Computed values

When Sc2Ag3In3 in Pmmm is calculated with r2SCAN meta-GGA, the scandium 3d density of states at the Fermi energy per eV per scandium atom is 1.51, the silver 4d density of states at the Fermi energy per eV per silver atom is 0.093, the indium 5s density of states at the Fermi energy per eV per indium atom is 0.052 and the indium 5p density of states at the Fermi energy per eV per indium atom is 0.47. When FrCuNpTe3 in Cmcm is calculated with r²SCAN+rVV10, the 3d-projected electron count per Cu site in the occupied bands is 9.8, the occupied Cu 3d band center relative to the valence band maximum is -1.89 eV, the 6d-projected electron count per Np site in the occupied bands is 2.4, the 5f-projected electron count per Np site in the occupied bands is 4.0, the occupied Np 5f band center relative to the valence band maximum is -0.85 eV and the 5s-projected electron count per Te site in the occupied bands is 1.7. When C13H15N5O2S in P-1 is calculated with r²SCAN+rVV10, the principal EFG component V_zz at the S site is 19.9 ×10²¹ V/m², the quadrupole asymmetry parameter for sulfur is 0.81, the S NQCC (absolute value) is 33.4 MHz and the maximum sulfur nuclear quadrupole resonance (NQR) frequency is 18.4 MHz. When SrFePuO5 in C2/c is calculated with r²SCAN+U, the magnitude of m_s(Fe) with SOC is 3.75 μB and the magnitude of m_s(Pu) with SOC is 2.55 μB. We ran r2SCAN meta-GGA on TiPd5Cu2 in I4/mmm and found that its shortest Pd–Cu bond length is 2.61 Å, its shortest Pd–Pd distance is 2.72 Å and its shortest Ti–Pd bond length is 2.72 Å. We ran r2SCAN meta-GGA on LiPt in P-6m2 and found that its atomic volume is 13.6 A^3/atom. Experiment gives it a volume of 13.62 Å³/atom (diffraction). When TiNbAuZn in Pmmm is calculated with r2SCAN meta-GGA, the magnitude of m_s(Ti) with SOC is 0.26 μB. When Sr5P8 in C2/m is calculated with r²SCAN+rVV10, the second-order elastic constant C11 is 94.5 GPa, the second-order elastic constant C12 is 27.7 GPa, the second-order elastic constant C13 is 29.2 GPa, the second-order elastic constant C22 is 102 GPa, the second-order elastic constant C23 is 27.7 GPa and the second-order elastic constant C33 is 93.9 GPa. We ran r2SCAN meta-GGA on LaY7 in Fm-3m and found that its plasma energy is 2.17 eV, its root mean square (RMS) electron velocity on the Fermi surface is 2.12 ×10⁵ m/s and its ρλ is 24.7 ×10⁻¹⁶ Ω m². We ran r2SCAN meta-GGA on Ba2EuUO6 in P21/c and found that its shortest U–O bond length is 2.13 Å, its shortest Eu–O bond length is 2.36 Å and its shortest Ba–O bond length is 2.69 Å. We ran r2SCAN meta-GGA on NbNiAl in Amm2 and found that its niobium 4d density of states at the Fermi energy per eV per niobium atom is 1.19, its nickel 3d density of states at the Fermi energy per eV per nickel atom is 0.71 and its aluminum 3p density of states at the Fermi energy per eV per aluminum atom is 0.20. We ran r2SCAN meta-GGA on BaRe2O8·H2O in P-1 and found that its E_g (r2SCAN, no SOC) is 4.53 eV.